Simulation summary

According to r²SCAN+D3(BJ), Sn<sub>2</sub>GeSe<sub>6</sub> (C2/m) has an a of 14.01 Å, a unit cell dimension b of 3.751 Å, a c-axis length of 9.003 Å, a calculated density of 5.728 g/cc, a mean nearest-neighbor separation of 2.631 Å and an interaxial angle β in the conventional cell of 106.2 degrees. According to GGA-PBEsol, a Ti atom occupying a Ta lattice site (Ti<sub>Ta</sub>) in Ta<sub>2</sub>Ru<sub>5</sub>As (Pbam) (substitution level 1/8) has an energy of substitution of -0.30 eV. At the r²SCAN50 level, a Nb atom occupying a Ca lattice site (Nb<sub>Ca</sub>) in cubic antiperovskite Ca<sub>3</sub>GeO (Pm-3m) (substitution level 1/21) shows a calculated largest spacing between adjacent energy levels near the Fermi level of 2.193 eV, a calculated HOMO-LUMO energy gap ΔE<sub>HL</sub> of 2.193 eV, a net spin magnetization integrated over the cell of 3 μB and a maximum local spin moment of 1.824 μB. Measurements on Ca3GeO (Imma) find an optical gap of 0.8 eV (from a Tauc plot for a direct gap, at room temperature, by diffuse reflectance, on a pressed powder). According to r²SCAN, Rb<sub>2</sub>CuTaS<sub>4</sub> (Fddd) has an a of 5.576 Å, a unit cell dimension b of 13.64 Å and a c-axis length of 24.04 Å. As measured, Rb2CuTaS4 (Fddd) has a = 5.598, b = 13.512, c = 23.854 Å (diffraction, on the paper's own axes). According to TM, an O atom occupying a N lattice site (O<sub>N</sub>) in VTi<sub>3</sub>C<sub>3</sub>N (R3m) (substitution level 1/4) (remark: doubtful: it includes the strain energy of another functional's geometry) has an energy of substitution of -1.77 eV. At the HSE06+D3 level, a freestanding sheet of SnPt<sub>2</sub>Se<sub>6</sub> (P-31m) (layer number N = 1) shows a mean nearest-neighbor separation of 2.519 Å, a vertical distance between the top and bottom atoms of 2.792 Å and an a of 6.427 Å. According to vdW-DF-C09, a (110)-oriented surface of Ru<sub>2</sub>RhNi<sub>2</sub>Al<sub>5</sub> (P4mm) (8.4 Å thick film) (remark: doubtful: it includes the strain energy of another functional's geometry) has a surface energy γ of 2.45 J/m^2. According to r²SCAN+D3(BJ), a freestanding sheet of 1T-tantalum ditelluride (P-3m1) (4 layers thick) has a density of states within about 0.2 eV of the Fermi energy of 0.589 states/eV per atom. At the GFN1-xTB (tight binding) level, SnCSi<sub>6</sub> (I2<sub>1</sub>2<sub>1</sub>2<sub>1</sub>) shows an atomic volume of 19.4 Å³/atom. At the PET-MAD-S 1.6 (machine-learned potential) level, a neutral Si vacancy (site 3 of 8) in Zr2Ti5NiSi8 (Pm) (32-atom cell, from the pure elements) shows a ΔE<sub>f</sub> of 1.48 eV. According to PET-OMat-S (machine-learned potential), a (110)-oriented surface of Mg<sub>4</sub>ZnGa (P4/mmm) (4.6 Å thick film) has a surface energy γ of 0.63 J/m^2. According to r²SCAN, Pt3TeSSe4 (P3m1) has a density of states within about 0.4 eV of the Fermi energy of 0.228 states/eV per atom. At the GGA-PBEsol level, the (100) surface of EuC2 (I4/mmm) (7.6 Å film) shows an E<sub>vac</sub> − E<sub>F</sub> of 3.73 eV. According to DFT-LDA, a (101)-oriented surface of Ti<sub>4</sub>RhPd (P4/mmm) (11.6 Å thick film) (remark: doubtful: it includes the strain energy of another functional's geometry) has a surface energy γ of 2.62 J/m^2. At the MACE-MPA-0 (machine-learned potential) level, Sc3As2 (Pnma) shows a ΔE<sub>f</sub> of -1.17 eV/atom. At the HSE level, Ca2Bi2O7 (Imma) shows an a of 7.634 Å, a unit cell dimension b of 10.62 Å, a c-axis length of 7.644 Å, a calculated density of 6.538 g/cc, a mean nearest-neighbor separation of 2.122 Å and a mean bond length at the Bi site for 6-fold coordination of 2.079 Å. At the r²SCAN level, Cl substituting for Br in NaBrF2 (P63/mmc) (1 in 8) shows an a of 3.729 Å, a c-axis length of 11.75 Å, a mean distance between the dopant and its 2 nearest neighbours of 1.888 Å and a relative change in volume per atom of -0.937 %. At the SevenNet-l3i5 (machine-learned potential) level, a (10-10)-oriented surface of MgHf<sub>2</sub>Ni<sub>4</sub>Al (P-3m1) (10.7 Å thick film) shows a surface energy γ of 2.04 J/m^2. According to GGA-PBEsol, Cd substituting for In (next to 2 Ga and 10 In) in In6Ga (C2/m) (1 in 24) has an energy of substitution of 0.16 eV. According to DFT-LDA, Pt2Au19Cu14 (P1) (close pair) has a density of states within about 0.4 eV of the Fermi energy of 0.297 states/eV per atom. According to r²SCAN, Sr<sub>2</sub>AgSbO<sub>6</sub> (I4/m) (remark: doubtful) has a hole effective mass m<sub>h</sub>* harmonically averaged over directions of 1.002 mₑ. According to DFT-LDA, a neutral Ge vacancy (V<sub>Ge</sub>) (site 1 of 9) in Ge<sub>9</sub>Si<sub>5</sub> (Cm) (42-atom supercell) (remark: doubtful) has a net spin magnetization integrated over the cell of 0.249 μB and a maximum local spin moment of 0.022 μB. According to r²SCAN+SOC, Sb substituting for W in D019 WIr3 (P63/mmc) (25% Sb) has a density of states within about 0.4 eV of the Fermi energy of 0.533 states/eV per atom. According to r²SCAN+SOC, an In atom occupying a Sb lattice site (In<sub>Sb</sub>) in Zr<sub>6</sub>CuSb<sub>2</sub> (P-62m) (16.7% In substitution) has a density of states within about 0.4 eV of the Fermi energy of 0.849 states/eV per atom. According to r²SCAN, the (100) surface of RhIr2Te6 (C2/m) (10.0 Å film) has a density of states within about 0.2 eV of the Fermi energy of 0.470 states/eV per atom. According to HSE, a neutral Se vacancy (V<sub>Se</sub>) (site 1 of 3) in Cd<sub>5</sub>ZnS<sub>3</sub>Se<sub>3</sub> (R3) (supercell size: 24 atoms, reference: pure elements) (remark: doubtful: it includes the strain energy of another functional's geometry) has a ΔE<sub>f</sub> of 2.89 eV. At the HSE level, KTlPb2Br6 (R3) shows an a of 8.106 Å and a c-axis length of 20.68 Å. At the PBEsol+DMFT level, a neutral Au-on-Zr antisite in Zr3Rh2AuAl3 (P-62m) (27-atom cell) shows a largest long-lived d-shell local moment in the paramagnetic state of 0.053 μB and a largest unscreened (instantaneous) d-shell local moment of 1.222 μB. According to r²SCAN+SOC, a neutral Te-on-Sb antisite in Y8SnSb3Te4 (R-3m) (32-atom cell) has a density of states within about 0.4 eV of the Fermi energy of 0.376 states/eV per atom. According to PET-OMat-S (machine-learned potential), BaPbCa<sub>2</sub>Te<sub>4</sub> (P4/mmm) has an atomic volume of 36.8 Å³/atom. According to r²SCAN, a (001)-oriented surface of YCuS<sub>2</sub> (P2<sub>1</sub>2<sub>1</sub>2<sub>1</sub>) (12.4 Å thick film) has an E<sub>vac</sub> − E<sub>VBM</sub> of 5.61 eV. At the SOGGA level, an As atom occupying a S lattice site (As<sub>S</sub>) in K<sub>2</sub>Na<sub>2</sub>SSe (P4mm) (substitution level 1/4) shows a net spin magnetization integrated over the cell of 1 μB.